Within DFT (PBEsol), CoPt3 (Pm-3m) is found to have a mean atomic volume of 14.1 Å^3/atom. Experimentally, it has a volume of 14.06 Å³/atom (diffraction).
AgCsSiF6 (P312) was studied in PET-MAD-S 1.6 (machine-learned potential), where its Voigt–Reuss–Hill shear modulus equals 7.21 GPa, its aggregate Young's modulus Y (VRH) equals 19.95 GPa, its elastic modulus C11 equals 51.81 GPa, its elastic modulus C12 equals 43.90 GPa, its elastic modulus C13 equals 16.26 GPa and its elastic modulus C33 equals 29.30 GPa.